Calculated properties

| formula | symmetry | functional | volume per atom [Å³ per atom] | expt. |
|---|---|---|---|---|
| RbLuSe2 (rubidium lutetium selenide) | R-3m, No. 166 | r2SCAN+rVV10 | 29.1 | volume 29.06 Å³/atom (153 K, diffraction) |
| K2AgTaS4 (potassium silver tantalum sulfide) | Fddd, No. 70 | r2SCAN+rVV10 | 27.0 | volume 27.69 Å³/atom (diffraction) |
| Cs2SnF6 (cesium tin fluoride) | P-3m1, No. 164 | r2SCAN+rVV10 | 18.6 | - |
| LiBaSb | P63/mmc | r²SCAN | 32.1 | volume 31.22 Å³/atom (293 K, diffraction) |
| Heusler Ni2ZrAl | - | GGA-PBEsol | 13.9 | - |
| KAg2TaSe4 (potassium silver tantalum selenide) | Ama2, No. 40 | r2SCAN+rVV10 | 29.1 | - |
| NaLiS | P4/nmm | GGA-PBEsol | 17.2 | - |
| YCuSe2 (yttrium copper selenide) | R3m, No. 160 | r²SCAN | 23.9 | - |